Calculated properties

When monoclinic scandium oxide fluoride (space group P2_1/c) is calculated with r²SCAN, the atomic volume is 11.4 Å³/atom. Measurements on it find a volume of 11.46 Å³/atom (diffraction). We ran r²SCAN on ZnBe3Te4 (space group I-42m) and found that its atomic volume is 24.0 Å³/atom. When Rh5Ir3 (space group P4/mmm) is calculated with r²SCAN, the atomic volume is 13.9 Å³/atom. We ran r²SCAN on Pr2InH2 (space group I4/mmm) and found that its atomic volume is 20.4 Å³/atom. When Ag2GaAlS4 (space group I-4) is calculated with r²SCAN, the atomic volume is 21.4 Å³/atom. We ran r²SCAN on HfZr5C5 (space group C2/m) and found that its atomic volume is 14.2 Å³/atom. When MgZn4Se5 (space group I-4) is calculated with r²SCAN, the atomic volume is 23.4 Å³/atom. We ran r²SCAN on Nb3Te2 (space group I4/mmm) and found that its atomic volume is 23.3 Å³/atom.